Calculated properties

Crystal  Space group  experiment  Functional  Result
CoC2N4H2  Pnnm, no. 58  -  r²SCAN and HSE06  electronic permittivity 3.27; ionic permittivity 2.36; refractive index 1.81; birefringence 0.356; reflectance below the gap 0.083; electronic polarisability 9.53 Å³ per formula unit
β-Zn2V2O7  C2/m, no. 12  -  r²SCAN  electronic permittivity 4.85; ionic permittivity 36.7; refractive index 2.20; birefringence 0.086; reflectance below the gap 0.141; electronic polarisability 17.9 Å³ per formula unit
Lu2Mo4O15  P21/c  -  r²SCAN  electronic permittivity 3.53; ionic permittivity 5.22; refractive index 1.88; birefringence 0.056; reflectance below the gap 0.093; electronic polarisability 35.3 Å³ per formula unit
Sr2YCu2AlO7  Ima2  -  r²SCAN and HSE06  electronic permittivity 4.00; ionic permittivity 9.73; refractive index 2.00; birefringence 0.203; reflectance below the gap 0.111; electronic polarisability 19.8 Å³ per formula unit
Na2GeTeO6  P-31c, no. 163  -  r²SCAN  electronic permittivity 3.08; ionic permittivity 4.57; refractive index 1.76; birefringence 0.208; reflectance below the gap 0.075; electronic polarisability 11.7 Å³ per formula unit
Rb2AgNbSe4  Fddd  -  HSE06  electronic permittivity 4.46; refractive index 2.11; birefringence 0.271; reflectance below the gap 0.128; electronic polarisability 32.3 Å³ per formula unit
NaZnF3  Pnma  refractive index 1.44 (powder, at 589 nm, grain immersion in white light)  HSE06  electronic permittivity 2.11; refractive index 1.45; birefringence 0.002; reflectance below the gap 0.034; electronic polarisability 3.72 Å³ per formula unit
Ca3SbN  Pm-3m, no. 221  -  r²SCAN  electronic permittivity 8.64; ionic permittivity 14.4; refractive index 2.94; birefringence 0.000; reflectance below the gap 0.242; electronic polarisability 19.5 Å³ per formula unit